First-principles data

WC gives the neutral Va_Zn defect (site 2 of 2) in trigonal ordered Mg₀.₅Zn₀.₅O [P3m1] (32-atom cell, chemical potentials of the pure elements) (remark: doubtful: it includes the strain energy of another functional's geometry) a formation energy E_f of 5.7 eV.

GGA-PBEsol predicts that the neutral Va_Ga defect (next to 3 N) in trigonal AlGa₃N₃As [P3m1] (32-atom cell, chemical potentials of the pure elements) (remark: doubtful) has a formation energy E_f of 0.0 eV.

r²SCAN+D3(BJ)-ATM gives a (101̄0)-oriented surface of δ-SnAu (7.6 Å thick) a WF of 4.3 eV.

GGA-PBE gives hexagonal Pd₆Si₂Ge [P6̄] an average DOS within approximately ±0.4 eV of the Fermi level of 0.223 states/eV per atom.

GGA-PBE predicts that a (0 1 0)-oriented surface of monoclinic AlGaLi₂O₄ [C2/m] (5.8 Å thick) has an electron affinity (EA) of 3.2 eV.

GGA-PBE gives a (1 0 0)-oriented surface of orthorhombic PtSi (5.6 Å thick) (remark: doubtful: it includes the strain energy of another functional's geometry) a γ_surf of 1.5 J m-2.

MACE-MPA-0+D3(BJ) (machine-learned potential) predicts that orthorhombic ScLaO₃ [Pnma] has a volume per atom of 13 Å³/atom. When it is measured, the volume is 13.31 Å³/atom (diffraction).

r2SCAN meta-GGA gives a neutral O vacancy (next to 1 Mn) in Sr2MnO4 [I4/mmm] (28-atom cell, from the pure elements) a formation energy E_f of 4.1 eV.

PBEsol+D3 predicts that BiSbSe2Te [C2/m] (remark: doubtful: the gap is so narrow that the bands may be inverted) has a m_e* of 0.10 mₑ.

r2SCAN meta-GGA gives the B_C defect in orthorhombic CsCNS [Pnma] (on 1 of 8 sublattice sites) a net μ_spin per cell of 1 μ_B and a maximum spin magnetic moment on a single atom of 0.301 μ_B.

HSE06@PBE predicts that monoclinic ordered SnS₀.₅Se₁.₅ [Pm] has a theoretical bandgap of 1.2 eV.

PBE+D3 gives the neutral Va_Zn defect in normal spinel SnZn₂O₄ (28-atom cell, chemical potentials of the pure elements) (remark: doubtful: it includes the strain energy of another functional's geometry) a formation energy E_f of 6.2 eV.